r2SCANh predicts that Eu$_{3}$Fe$_{5}$O$_{12}$ garnet has a mean atomic volume of 12.1 Å³/atom. Measurements on it find a volume of 12.20 Å³/atom (diffraction).

MS2 gives ottemannite tin sesquisulfide [Pnma, no. 62] a mean atomic volume of 24.2 Å³/atom. When Sn2S3 (Pnma) is measured, the volume is 23.28 Å³/atom (diffraction).

rVV10 gives lanthanum copper oxysulfide (LaCuOS) [P4/nmm, no. 129] a mean atomic volume of 17.4 Å³/atom. Experimentally, it has a volume of 17.00 Å³/atom (diffraction).

vdW-DF2 gives L10 iron platinum a mean atomic volume of 15.3 Å³/atom. As measured, it has a volume of 13.70 Å³/atom (diffraction).

r²SCAN predicts that Heusler Ru$_{2}$TiSn has a mean atomic volume of 15.3 Å³/atom.

PBE0 gives B3 beryllium telluride a mean atomic volume of 22.4 Å³/atom.

PET-OMATPES (a learned potential that was trained on r2SCAN), at its own relaxed structure and not DFT's gives beta-gallium oxide a mean atomic volume of 10.6 Å³/atom. Experimentally, it has a volume of 10.44 Å³/atom (273 K, diffraction).

r2SCAN+D4 gives Na2CdGe2Se6 [Cc] a mean atomic volume of 27.5 Å³/atom. Measurements on it find a volume of 27.11 Å³/atom (296 K, diffraction).

r2SCAN+rVV10 predicts that YBCO-124 (Ba2YCu4O8) has a mean atomic volume of 13.2 Å³/atom. In experiments on Ba2YCu4O8 (Cmmm), the volume is 13.42 Å³/atom (11 K, diffraction).

PBE+D3 predicts that sodium trititanate (Na$_{2}$Ti$_{3}$O$_{7}$) [P2$_{1}$/m, no. 11] has a mean atomic volume of 12.1 Å³/atom. Experimentally, it has a volume of 12.16 Å³/atom (diffraction).

PBE+D3 predicts that HoAu3 [Pmmn] has a mean atomic volume of 19.1 Å³/atom. Experimentally, HoAu3 (Pmmn) has a volume of 19.13 Å³/atom (diffraction).

r2SCANh predicts that defect stannite HgIn$_{2}$Te$_{4}$ has a mean atomic volume of 35.8 Å³/atom. In the lab, HgIn2Te4 (I-4) shows a volume of 33.81 Å³/atom (diffraction).

optB88-vdW predicts that cubic CaTiO3 [Pm-3m] has a mean atomic volume of 11.6 Å³/atom. In experiments on CaTiO3 (Pnma), the volume is 11.17 Å³/atom (298 K, diffraction).

optB88-vdW predicts that alpha-tin selenide has a mean atomic volume of 28.1 Å³/atom. Experiment gives SnSe (Fm-3m) a volume of 27.27 Å³/atom (diffraction).

vdW-DF3-opt2 predicts that WOF4 [P-1] has a mean atomic volume of 14.3 Å³/atom. Measurements on WOF4 (C2/m) find a volume of 14.86 Å³/atom (diffraction).

GGA-PBE gives α-strontium metatantalate a mean atomic volume of 13.5 Å³/atom. Measurements on it find a volume of 13.12 Å³/atom (diffraction).